Computed values

Crystal, Space group, System, Method, Theoretical E_gap [eV], observed
BeCd3S4, "I-42m, no. 121", -, DFT (r2SCAN), 2.15, -
Cd4CuPt, "P4/mmm, no. 123", -, HISS, 0.00, -
Co4CuAgAl2, Cmmm, +4.5% biaxial strain in the (001) plane, WC, 0.00, -
Cu2I4Zn, "I-42m, no. 121", +1% axial strain in the [100] direction, DD-RSH-CAM, 4.17, "Cu2I4Zn (I-42m): band gap = 3.1 eV (film, optical absorption)"
TeP2O6F2, P-3, -1% biaxial strain in the (0001) plane, HSE06+D3, 5.22, -
Ag3AuY2, "P4mm, no. 99", -, DFT (r2SCAN), 0.00, -
As2Pd2Sr, "Fmmm, no. 69", -, hybrid DFT (HSE06), 0.00, "As2Pd2Sr (I4/mmm): band gap = 0 eV (a metal, no gap)"
InLaLu2, "P4/mmm, no. 123", -, hybrid DFT (HSE06), 0.00, -
AsB2Sb, "R3m, no. 160", +3% axial strain in the [1-100] direction, evGW0@r2SCAN, 1.06, -
InGaS2Te, Cc, -, DFT (PBEsol), 1.33, -
antifluorite Na2Se, Fm-3m, -, evGW0@r2SCAN, 4.02, -
tin niobate (SnNb2O6), "C2/c, no. 15", -2.4% axial strain in the [100] direction, DD-RSH-CAM, 2.80, unstrained SnNb2O6 (C2/c): band gap = 2.4 eV
AlGa3O8Zn2, "R-3m, no. 166", +1.5% (0001) biaxial strain, DFT (PBEsol), 2.66, -
AgPb2Br5, C2/c, at 0.5 GPa, hybrid DFT (HSE06), 3.03, -
NbWV2Si4, Pmm2, -, BEEF-vdW, 0.00, -
CsHgInBr6, P312, -, hybrid DFT (HSE06), 3.37, -
GeSiTa2Zr2, "P4mm, no. 99", -, hybrid DFT (HSE06), 0.00, -
Ni4PdSc, "F-43m, no. 216", +3% axial strain in the [110] direction, DFT (LDA), 0.00, -
Rb4I3BrF4, Amm2, -, evGW0@PBEsol, 4.45, -
AsLi2PSr2, "P-6m2, no. 187", -, hybrid DFT (HSE06), 1.98, -
B2NiPr, "Amm2, no. 38", in the PrNiC2 lattice, DFT (PBEsol), 0.00, -
TaTi2SiC4, P3m1, -, hybrid DFT (HSE06), 0.00, -
chalcopyrite BeP2Si, -, -, MN15, 3.15, -
InLu7O12, "Pm, no. 6", -, DFT (LDA), 2.37, -
CoPt8, "I4/mmm, no. 139", 5 GPa, PBEsol+DMFT, 0.00, -
antiperovskite Ca3OPb, "Pm-3m, no. 221", -, hybrid DFT (HSE06), 0.41, -
CaCd2Cs2Se4, "C2/m, no. 12", -, DD-r2SCANH, 3.23, -
Pb4ZnS3Se2, I4mm, -, hybrid DFT (HSE06), 0.92, -
PtTa2, "P4/nmm, no. 129", -, hybrid DFT (HSE06), 0.00, -
HgCd2S2Te, P3m1, -, SG4, 0.00, -
HgIn2Te2, "P21/m, no. 11", -, hybrid DFT (HSE06), 0.00, -
As2Ga7Sb5, "R3m, no. 160", in the In7As2Sb5 lattice, MS2, 0.00, -